An As substitutional on Te (site 5 of 5) in Bi4STe5 (#1) (1 of 15 replaced) was studied in HSE06+D3(BJ) (remark: doubtful: it includes the strain energy of another functional's geometry), where its ΔE_sub equals 1.1 eV. Within HSE06 hybrid DFT, AuCuAgIn4 (P1) is found to have a calculated band gap E_g of 0.0 eV. InGa4AlAs6 (#143) was studied in GGA-PBEsol, where its calculated band gap E_g equals 0.3 eV. MgCdSeTe (#9) was studied in r²SCAN+D3(BJ)-ATM, where its directional harmonic mean hole mass ⟨1/m_h*⟩⁻¹ equals 0.398 m₀. Within rSCAN, a neutral As vacancy (8-fold site) in NaBe4As3 (#166) (periodic cell with 32 atoms) is found to have a calculated largest spacing between adjacent energy levels near the Fermi level of 0.523 eV and a calculated highest occupied to lowest unoccupied eigenvalue gap of 0.000 eV. Within HSE06 hybrid DFT, a (110)-oriented film of GaN (roughly 8 Å in thickness, outermost Ga sites occupied by Al) (remark: doubtful) is found to have a calculated smallest valence-to-conduction band gap at the same k-point of 1.052 eV. Within optPBE-vdW, ScRh6P4 (#174) is found to have a DOS within ~0.4 eV of E_F of 0.478 states/eV per atom. Within SevenNet-0 (machine-learned potential), a Co substitutional on Ni (6-fold site) in Ti4Ni7Ge6 (#229) (1 of 14 replaced) is found to have a ΔE_sub of 0.1 eV. Within r2SCAN meta-GGA, a neutral Sc vacancy in Ca3Sc2HfAs6 (#12) (periodic cell with 36 atoms) is found to have a mean outward relaxation of the nearest neighbours around the defect of -0.565 Å and a maximum displacement of a host atom from its unrelaxed position of 1.825 Å. A neutral Al-on-Pt antisite defect in Ti2PtNiAl2 (#187) (periodic cell with 36 atoms) was studied in r2SCAN meta-GGA, where its DOS within ~0.4 eV of E_F equals 0.731 states/eV per atom. Within DFT-LDA, a neutral Ge vacancy (site 6 of 6) in Ge6SiC (P1) (32-atom cell) is found to have a DOS within ~0.4 eV of E_F of 0.240 states/eV per atom. The (100) surface of IrB (Pnma) (11.5 Å film) was studied in GGA-PBEsol, where its DOS within ~0.2 eV of E_F equals 0.143 states/eV per atom. V7SiAl4C4 (#12) (two solute atoms near each other) was studied in MACE-MPA-0 (machine-learned potential), where its pair binding energy (negative = bound) equals -0.134 eV. TiTaCN (#160) was studied in optB88-vdW, where its calculated band gap E_g equals 0.0 eV. Mg2Cd3Te5 (#5) was studied in TM, where its calculated band gap E_g equals 1.6 eV. Experimentally, Cd0.6Mg0.4Te (alloy, F-43m) has a band gap of 2.35 eV (film, 5 K). Within HISS, a neutral Br vacancy (4-fold site) in Li2FeBr4 (#65) (periodic cell with 28 atoms) (remark: doubtful) is found to have a calculated largest spacing between adjacent energy levels near the Fermi level of 2.993 eV.